Calculated properties

1. tetragonal hafnium oxide, +2% uniaxial strain along [001]: DFT-PBE (remark: without LO-TO splitting) highest optical phonon frequency at Γ 660 1/cm; vs measured: unstrained HfO2 (P21/c): highest zone-centre phonon = 773 cm⁻¹ (Raman scattering)
2. rhombohedral AsBN$_{2}$ (R3m, no. 160): rev-vdW-DF2 cell volume per atom 12 Å³/atom
3. L10 NiCu (P4/mmm, no. 123), +4.5% biaxial strain in the (100) plane, other dimensions held: EAM (force field) (remark: without LO-TO splitting) highest optical phonon frequency at Γ 218 1/cm
4. beta-H$_{2}$NiO$_{2}$, at 1 GPa: r²SCAN+rVV10 cell volume per atom 7 Å³/atom; vs measured: H2NiO2 (P-3m1) at ambient pressure: volume = 7.80 Å³/atom (293 K, diffraction)
5. Ta2O5 (Pmm2), -1.5% uniaxial strain along [010]: optB88-vdW computed smallest valence-to-conduction band gap at the same k-point 2.746 eV; vs measured: unstrained Ta2O5 (Amm2): band gap = 4.0 eV (powder, diffuse reflectance)
6. MoCoSi (Amm2): DFT-PBEsol D(E) averaged from about 0.4 eV below to about 0.4 eV above E$_{F}$ 0.675 states/eV per atom
7. tetragonal La$_{2}$FeCoSi$_{2}$ (P$\bar{4}$m2, no. 115), -2.25% biaxial strain in the (001) plane: DFT-PBEsol lattice constant a 3.894 Å, cell length c 7.414 Å, density 6.628 g/cm3, ⟨d$_{NN}$⟩ 2.508 Å, shortest bond length from Fe to its first coordination sphere 2.263 Å, d$_{max}$ from Fe to its first coordination shell 2.263 Å
8. monoclinic Ge$_{11}$Si (Cm, no. 8): GFN1-xTB (tight binding) cell volume per atom 24 Å³/atom
9. monoclinic Mg$_{3}$Zn$_{2}$S$_{3}$Se$_{2}$ (Cm, no. 8): PET-OMat-S (machine-learned potential) formation enthalpy -1.1 eV per atom
10. trigonal GST, -3% biaxial strain in the (0001) plane: rev-vdW-DF2 lattice constant a 4.141 Å, cell length c 17.66 Å, density 6.502 g/cm3, ⟨d$_{NN}$⟩ 2.959 Å, shortest bond length from Sb to its first coordination sphere 2.976 Å, d$_{max}$ from Sb to its first coordination shell 3.175 Å; vs measured: unstrained Ge2Sb2Te5 (trigonal, P-3m1): a = 4.226, c = 17.281 Å (single crystal), density = 6.441 g/cm³ (X-ray density)
11. tetragonal MoGePt (I4mm, no. 107): DFT-PBEsol cell volume per atom 15 Å³/atom
12. trigonal MgZn$_{2}$O$_{3}$ (P3m1, no. 156), -3% biaxial strain in the (10-10) plane: DFT-PBE hole effective mass m$_{h}$* harmonically averaged over directions 0.784 m_e, strain energy 12.52 meV atom⁻¹, mean in-plane stress (negative in compression) -5.181 GPa